With r2SCAN+D3(BJ), we obtain for Mg2V2IBr7 (space group Cm) (remark: not the ground state) a unit-cell parameter a of 12.73 angstrom, a b lattice parameter of 7.697 angstrom, a unit cell dimension c of 9.168 angstrom, a volumetric mass density of 4.272 g/cm³, a mean nearest-neighbor separation of 2.661 angstrom and an angle between the a and c axes of the conventional cell of 133.6 degrees.
Calculations on Pb5S2Se3 (space group I4/mmm) (+3% biaxial strain in the (001) plane) with HSE06 hybrid DFT yield a unit-cell parameter a of 4.441 angstrom, a unit cell dimension c of 30.23 angstrom, a volumetric mass density of 7.449 g/cm³, a mean nearest-neighbor separation of 2.990 angstrom, a shortest Pb–neighbor distance in the first coordination shell of 2.917 angstrom and a maximum first-shell Pb–neighbour separation r_max of 3.140 angstrom.
With HSE06 hybrid DFT, we obtain for tetragonal BaO2 (space group I4/mmm) (+0.75% uniaxial strain along [110]) a unit-cell parameter a of 3.814 angstrom, a volumetric mass density of 5.645 g/cm³, a mean nearest-neighbor separation of 1.876 angstrom, a shortest O–neighbor distance in the first coordination shell of 1.468 angstrom, a maximum first-shell O–neighbour separation r_max of 1.468 angstrom and a strain averaged over the two transverse directions of -0.176 %. Experiment gives unstrained BaO2 (C11, tetragonal, I4/mmm) a = 3.816, c = 6.851 Å. Experiment gives unstrained BaO2 (tetragonal, I4/mmm) a density of 5.43 g/cm³.
With r2SCAN meta-GGA, we obtain for TaRuAs (space group F-43m) (+3% biaxial strain in the (111) plane) a unit-cell parameter a of 6.009 angstrom, a volumetric mass density of 10.95 g/cm³, a mean nearest-neighbor separation of 2.542 angstrom, a shortest Ta–neighbor distance in the first coordination shell of 2.535 angstrom, a maximum first-shell Ta–neighbour separation r_max of 2.624 angstrom and a strain perpendicular to the (111) plane of -2.636 %.
With r2SCAN meta-GGA, we obtain for D03 Fe3Ge (-1.2% uniaxial strain along [111]) a unit-cell parameter a of 5.743 angstrom, a volumetric mass density of 8.423 g/cm³, a mean nearest-neighbor separation of 2.460 angstrom, a shortest Fe–neighbor distance in the first coordination shell of 2.459 angstrom, a maximum first-shell Fe–neighbour separation r_max of 2.496 angstrom and a strain averaged over the two transverse directions of 0.357 %. As measured, Fe3Ge (Fm-3m) has a = 5.77 Å (nanostructure, HAADF-STEM).
With r2SCAN meta-GGA, we obtain for CuAl2-type FeGe2 (+2.4% biaxial strain in the (110) plane) a unit-cell parameter a of 5.975 angstrom, a unit cell dimension c of 5.027 angstrom, a volumetric mass density of 7.446 g/cm³, a mean nearest-neighbor separation of 2.558 angstrom, a shortest Fe–neighbor distance in the first coordination shell of 2.513 angstrom and a maximum first-shell Fe–neighbour separation r_max of 2.607 angstrom. In the lab, unstrained FeGe2 (Fe2B type, I4/mcm) shows a = 5.899, c = 4.991 Å. In the lab, unstrained FeGe2 (tetragonal, I4/mcm) shows a density of 7.7 g/cm³.
Calculations on In2Ga4P3As3 (space group P3m1) with r2SCAN meta-GGA yield a unit-cell parameter a of 4.033 angstrom, a unit cell dimension c of 19.86 angstrom, a volumetric mass density of 4.904 g/cm³ and a mean nearest-neighbor separation of 2.431 angstrom.
With r2SCAN+D3(BJ), we obtain for 1T-HfSe2 (space group P-3m1) a unit-cell parameter a of 3.744 angstrom, a unit cell dimension c of 6.199 angstrom, a volumetric mass density of 7.424 g/cm³, a mean nearest-neighbor separation of 2.662 angstrom, a shortest Se–neighbor distance in the first coordination shell of 2.662 angstrom and a maximum first-shell Se–neighbour separation r_max of 2.662 angstrom. In the lab, it shows a = 3.748, c = 6.159 Å (octahedral coordination) and a density of 7.46 g/cm³.
With r2SCAN meta-GGA, we obtain for Sn2HfGeN4 (space group Cm) (+2% uniaxial strain along [010]) a unit-cell parameter a of 9.394 angstrom, a b lattice parameter of 5.966 angstrom, a unit cell dimension c of 5.260 angstrom, a volumetric mass density of 7.250 g/cm³, a mean nearest-neighbor separation of 1.979 angstrom and a shortest Ge–neighbor distance in the first coordination shell of 1.828 angstrom.
Calculations on SnZn4Se5 (space group Imm2) with HSE06 hybrid DFT yield a unit-cell parameter a of 4.059 angstrom, a b lattice parameter of 21.79 angstrom, a unit cell dimension c of 5.781 angstrom, a volumetric mass density of 5.034 g/cm³ and a mean nearest-neighbor separation of 2.506 angstrom.
With r2SCAN meta-GGA, we obtain for ZnO2 (space group Pa-3) a unit-cell parameter a of 4.873 angstrom, a volumetric mass density of 5.591 g/cm³ and a mean nearest-neighbor separation of 1.687 angstrom. When it is measured, a = 4.871 Å (cubic, X-ray diffraction) and the density is 5.5 g/cm³.
With HSE06 hybrid DFT, we obtain for CaYNO (space group P4/mmm) a unit-cell parameter a of 3.418 angstrom, a unit cell dimension c of 4.869 angstrom, a volumetric mass density of 4.640 g/cm³ and a mean nearest-neighbor separation of 2.417 angstrom.
With r2SCAN meta-GGA, we obtain for NbPd3 (space group Fmmm) a unit-cell parameter a of 5.516 angstrom, a b lattice parameter of 5.518 angstrom, a unit cell dimension c of 8.025 angstrom, a volumetric mass density of 11.21 g/cm³, a mean nearest-neighbor separation of 2.758 angstrom and a mean separation ⟨d⟩ between palladium and its 12 closest neighbors of 2.785 angstrom.
With r2SCAN meta-GGA, we obtain for RhPd (space group P-3m1) a unit-cell parameter a of 2.721 angstrom, a unit cell dimension c of 8.968 angstrom, a volumetric mass density of 12.09 g/cm³ and a mean nearest-neighbor separation of 2.677 angstrom.
With DFT (PBEsol), we obtain for YZnSn2 (space group P4/nmm) a unit-cell parameter a of 4.306 angstrom, a unit cell dimension c of 9.664 angstrom, a volumetric mass density of 7.258 g/cm³ and a mean nearest-neighbor separation of 2.933 angstrom.
Calculations on Ta2O5 (space group Pmmn) (-0.8% biaxial strain in the (100) plane) with r2SCAN meta-GGA yield a unit-cell parameter a of 3.862 angstrom, a b lattice parameter of 12.90 angstrom, a unit cell dimension c of 3.845 angstrom, a volumetric mass density of 7.661 g/cm³, a maximum first-shell O–neighbour separation r_max of 2.184 angstrom and a strain perpendicular to the (100) plane of 0.667 %. In the lab, unstrained Ta2O5 (phase not stated) shows a density of 8.02 g/cm³.
Calculations on VTl2F4 (space group I4/mmm) (+0.8% biaxial strain in the (001) plane) with r2SCAN meta-GGA yield a unit-cell parameter a of 4.166 angstrom, a unit cell dimension c of 13.89 angstrom, a volumetric mass density of 7.380 g/cm³, a mean nearest-neighbor separation of 2.277 angstrom, a shortest V–neighbor distance in the first coordination shell of 2.061 angstrom and a maximum first-shell V–neighbour separation r_max of 2.083 angstrom.
Calculations on NaLi3B2F10 (space group C2/m) (+1% biaxial strain in the (001) plane) with HSE06 hybrid DFT yield a unit-cell parameter a of 13.03 angstrom, a b lattice parameter of 5.406 angstrom, a volumetric mass density of 2.367 g/cm³, a mean nearest-neighbor separation of 1.621 angstrom, a shortest F–neighbor distance in the first coordination shell of 1.393 angstrom and a maximum first-shell F–neighbour separation r_max of 1.993 angstrom.
With r2SCAN meta-GGA, we obtain for ordered Mg0.5Cd0.5S (space group I-42d) a unit-cell parameter a of 5.763 angstrom, a unit cell dimension c of 11.54 angstrom, a volumetric mass density of 3.480 g/cm³ and a mean nearest-neighbor separation of 2.473 angstrom.
With r2SCAN meta-GGA, we obtain for ordered Ge0.25Si0.75 (space group P2/m) a unit-cell parameter a of 6.398 angstrom, a b lattice parameter of 3.870 angstrom, a unit cell dimension c of 6.697 angstrom, a volumetric mass density of 3.143 g/cm³, a mean nearest-neighbor separation of 2.361 angstrom and an angle between the a and c axes of the conventional cell of 90.01 degrees.
With DFT (PBEsol), we obtain for Ag3SF2 (space group C2/m) a unit-cell parameter a of 5.964 angstrom, a b lattice parameter of 11.23 angstrom, a unit cell dimension c of 3.403 angstrom, a volumetric mass density of 6.984 g/cm³, a mean nearest-neighbor separation of 2.348 angstrom and a mean separation ⟨d⟩ between silver and its 2 closest neighbors of 2.348 angstrom.
Calculations on SrYScTe4 (space group P2/m) (+2.4% biaxial strain in the (001) plane) with HSE06 hybrid DFT yield a unit-cell parameter a of 7.630 angstrom, a b lattice parameter of 4.461 angstrom, a unit cell dimension c of 7.968 angstrom, a volumetric mass density of 4.697 g/cm³, a mean nearest-neighbor separation of 3.046 angstrom and a shortest Y–neighbor distance in the first coordination shell of 3.047 angstrom.
With HSE06 hybrid DFT, we obtain for ordered Sn0.75Ge0.25O2 (space group P-4m2) (at 2.5 GPa) a unit-cell parameter a of 3.906 angstrom, a unit cell dimension c of 9.893 angstrom, a volumetric mass density of 6.126 g/cm³ and a mean nearest-neighbor separation of 1.967 angstrom.
With r2SCAN meta-GGA, we obtain for pyrite-type SiO2 (at 6 GPa) a unit-cell parameter a of 4.419 angstrom, a volumetric mass density of 4.625 g/cm³, a mean nearest-neighbor separation of 1.806 angstrom, a shortest Si–neighbor distance in the first coordination shell of 1.806 angstrom, a maximum first-shell Si–neighbour separation r_max of 1.806 angstrom and a volumetric strain of -1.638 %. In experiments on SiO2 (amorphous, fused quartz fiber) at ambient pressure, the density is 2.2 g/cm³.